Calculated properties

formula, space group, case, measured, method, remark, result
YScO4, Cm, -, -, AM05, -, effective mass of electrons 1.59 m0
H-type La2Si2O7, #2, uniaxial strain ε = -1.5% along [010], -, GGA-PBEsol, -, static dielectric constant κ 14.8
Ta4FeIr3, #139, -, -, HSE06, -, volume 15.4 Å³/atom
Si6Sn5, #15, -, -, HSE06, -, density of electronic states g(E) within roughly 0.4 eV on either side of the Fermi level 0.396 states/eV per atom
MgCdZn4Te6, Cm, -, -, MACE-MPA-0 (machine-learned potential), without LO-TO splitting, ω_max(Γ) 228 cm-1
A15 V3Pt, #223, -, -, PET-OMat-S (machine-learned potential), -, polycrystalline longitudinal elastic wave velocity vl 5.550 km/s; transverse elastic wave velocity in the polycrystal 2.856 km/s; Debye temperature ΘD from the average sound velocity 395.8 K
Hf6InGaN, #156, -, -, GGA-PBEsol, -, density of electronic states g(E) within roughly 0.2 eV on either side of the Fermi level 0.956 states/eV per atom
VP4, #15, biaxially strained by +0.5% in the (100) plane, -, r²SCAN, -, density of electronic states g(E) within roughly 0.2 eV on either side of the Fermi level 0.462 states/eV per atom; strain energy 0.579 meV/atom; average in-plane stress (σxx + σyy)/2 (tensile > 0) 1.187 GPa
Cu4ZnPb, #2, constrained to the Cu4ZnGe lattice, -, r²SCAN, -, average distance from each atom to its closest neighbor 2.459 angstrom; mean distance between the lead site and the 12 closest atoms 2.692 angstrom
ScBiO4, #65, "+1% (010) biaxial strain, out-of-plane dimension fixed", -, vdW-DF3-opt1, -, strain energy 3.254 meV/atom; average in-plane stress (σxx + σyy)/2 (tensile > 0) 4.205 GPa
ordered CaTe0.5Se0.5S, #6, constrained to the Ba2TeSeS2 lattice, -, optB88-vdW, -, computed Eg 1.03 eV
HgPb2SnS4, #12, -, -, LDA, doubtful: it includes the strain energy of another functional's geometry, enthalpy of formation -0.47 eV per atom
BaLaTi2N5, #123, uniaxial strain ε = +1.5% along [001], -, PET-OMat-S (machine-learned potential), -, volume 14.6 Å³/atom
GeSe2, I-42d, +2.4% biaxial strain in the (001) plane, unstrained GeSe2 (P21/c): band gap = 2.5 eV (crystalline), DD-r2SCANH, -, computed direct band gap 3.186 eV
ordered InTe0.25Se0.25S0.5, #1, Cm atomic arrangement with 60% mixed pairs, -, r2SCAN+D3(BJ), -, energy difference ΔE with respect to the Cm arrangement having 50% dissimilar-atom pairs -2.428 meV/atom
In2Te3, #36, biaxially strained by +1% in the (001) plane, unstrained In2Te3 (F-43m): volume = 35.18 Å³/atom (diffraction), HSE06+D3, -, volume 34.7 Å³/atom